Simulation summary

Q: What does DFT-PBEsol give for orthorhombic O2Si in Pccn?
A: The formation energy is -2.87 eV/atom.
As measured, O2Si (P3121) has a formation enthalpy of -910.9 kJ/mol (298 K, Kubaschewski thermochemical tables).

Task: estimate the DFT-r2SCAN result for ZnCdIn4O8 in F-43m.
Answer: formation energy -1.74 eV/atom

Q: What does PET-OMat-S (machine-learned potential) give for rhombohedral IrNi3Sn4 in R3m?
A: The formation energy is -0.10 eV/atom.

Q: What does SevenNet-0 (machine-learned potential) give for orthorhombic ordered Hf0.5Zr0.5O2 in Cmmm?
A: The formation energy is -3.45 eV/atom.

Q: What does DFT-PBE give for monoclinic ordered W0.75Mo0.25Si2 in C2/m (remark: doubtful: it includes the strain energy of another functional's geometry)?
A: The formation energy is -0.39 eV/atom.

Task: estimate the PBE+U result for BaLaVO4 in I4mm.
Answer: formation energy -3.18 eV/atom

Task: estimate the DFT-r2SCAN result for orthorhombic Cu3InO2 in Pmma.
Answer: formation energy -0.46 eV/atom

Task: estimate the PW91 result for CaCl2-type Br2Ca.
Answer: formation energy -2.30 eV/atom
When it is measured, the formation enthalpy is -683.2 kJ/mol (single crystal, 298.15 K, solution calorimetry).

Q: What does DFT-r2SCAN give for trigonal HfN3V2 in P-3m1 (remark: doubtful: it includes the strain energy of another functional's geometry)?
A: The formation energy is -1.39 eV/atom.

Q: What does MACE-MPA-0 (machine-learned potential) give for monoclinic Cd2MgS5Zn2 in C2/m?
A: The formation energy is -0.66 eV/atom.

Task: estimate the DFT-r2SCAN result for orthorhombic O6Sb2ScTi in Pmm2 (remark: doubtful: it includes the strain energy of another functional's geometry).
Answer: formation energy -2.30 eV/atom

Q: What does MACE-MPA-0 (machine-learned potential) give for orthorhombic LaNaSe6Ti2 in Amm2?
A: The formation energy is -1.18 eV/atom.